First-principles data

DFT-r2SCAN run on D0a NbNi3 finished: formation enthalpy = -0.28 eV atom⁻¹; vs lab value: formation enthalpy -130 kJ/mol, or -0.33 eV per atom (give or take 0.049, by calorimetry)
HSE06+D3 run on AlTeBr3Cl4 (#198) finished: formation enthalpy = -1.01 eV atom⁻¹
r2SCAN+rVV10 run on BaMg2RhH8 (#164) finished: lowest principal plasma energy = 2.98 eV, flat-surface absorptance averaged over the solar spectrum = 63 %, negative of the ratio of the real to the imaginary part of the permittivity at 633 nm = 0.00, reflectivity R(λ = 633 nm) = 7 %, light transmittance τv of a layer of thickness 10 nm under daylight illumination = 93 %, absolute reflectance anisotropy between polarizations at 633 nm = 14 points
DFT-PBEsol run on AlB2-type ZrB2 (P6/mmm) finished: logarithmic average phonon frequency ω_log = 45.7 meV, twice the first moment of the Eliashberg function α²F(ω) = 376 meV²
DFT-HSE06 run on SrSn2As2 (#164) finished: calculated bandgap energy = 0.05 eV
r2SCAN+rVV10 run on MnAs2 (#24) finished: electron density-of-states effective mass = 0.58 m₀, effective electron mass mn* in the direction of lowest mass = 0.26 m₀, electron effective mass in the heaviest direction = 0.98 m₀, interband spacing to the next-higher band at the electron band edge = 0.39 eV, hole density-of-states effective mass = 0.76 m₀, effective hole mass mh* along the direction of smallest mass = 0.38 m₀
DFT-r2SCAN run on K3Pd4Ag6Au5 (#191) finished: density = 9.65 g/cc, formation energy with respect to competing phases = 82 meV atom⁻¹, cohesion energy = 3.09 eV atom⁻¹, DOS(EF) = 0.22 per eV per atom
DFT-r2SCAN run on FeCo2P6 (#58) finished: optical permittivity ε_opt = 21.18, lowest optical phonon frequency = 149 1/cm, maximum phonon frequency ω_max at Γ (with NAC) = 505 1/cm, maximum refractive index n over all polarization directions = 4.77, ⟨Z*⟩(Co) = -4.75 e
r2SCAN+rVV10 run on silicon carbide (SiC) (#187) finished: calculated bandgap energy = 1.60 eV; vs lab value: SiC (6H, P63mc): band gap 3.0 eV (300 K)
DFT-r2SCAN run on Li3AuN6 (#156) finished: formation enthalpy = -0.16 eV atom⁻¹
a thermal average over PBEsol's bands (fitted to HSE06's) run on hexagonal Li2O2 (P63/mmc) finished: HSE06 conductivity effective mass of electrons = 0.893 m₀
r2SCAN+rVV10 run on SrZn2Sb2 (#164) finished: negative of the ratio of the real to the imaginary part of the permittivity at 300 nm = 0.26
DFT-HSE06 run on thorium titanate (ThTi2O6) (#12) finished: calculated bandgap energy = 4.68 eV
DFT-r2SCAN run on YMn2H6 (#216) finished: largest site-resolved magnetic moment = 4.17 μ_B, Js = 0.00 T, energy advantage of parallel spin alignment over the best alternative arrangement = -26 meV per magnetic atom
DFT-r2SCAN run on barium hexafluorohafnate (BaHfF6) (#148) finished: optical permittivity ε_opt = 2.38, lowest zone-centre optical mode frequency = 93 1/cm, maximum phonon frequency ω_max at Γ (with NAC) = 595 1/cm
r2SCAN+rVV10 run on rock-salt CsH (Fm-3m) finished: pressure coefficient of the mean refractive index = 45.99 10⁻³ per GPa, highest photoelastic stress coefficient = 22.7 per TPa, maximum M2 (longitudinal acoustic mode) = 36.7 10⁻¹⁵ s³/kg, maximum Brillouin figure of merit n⁷p²/(ρv) = 310.3 10⁻⁹ m² s/kg
DFT-r2SCAN run on Li3Ti2GeB3O12 (#82) finished: calculated bandgap energy = 4.38 eV
DFT-r2SCAN run on LaYFe4B4 (#123) finished: average volume per atom = 12.9 Å^3/atom
r2SCAN+D4 run on AcCuOS (#67) finished: density = 7.28 g/cc, formation energy with respect to competing phases = 25 meV atom⁻¹
DFT-HSE06 run on K2Hg6S7 (#113) finished: calculated bandgap energy = 1.51 eV; vs lab value: band gap 1.51 eV
GW (G0W0@r2SCAN) run on NaCaYSe3 (Imm2), start: r²SCAN finished: calculated bandgap energy = 3.29 eV
GW (G0W0@r2SCAN) run on CsScI4 (I-4), start: r²SCAN finished: calculated bandgap energy = 5.22 eV
DFT-r2SCAN run on InPS4 (I-4) finished: formation enthalpy = -0.49 eV atom⁻¹
r2SCAN+rVV10 run on Rb2HgZnP2 (P-6m2) finished: density = 4.99 g/cc, formation energy with respect to competing phases = 59 meV atom⁻¹, cohesion energy = 2.29 eV atom⁻¹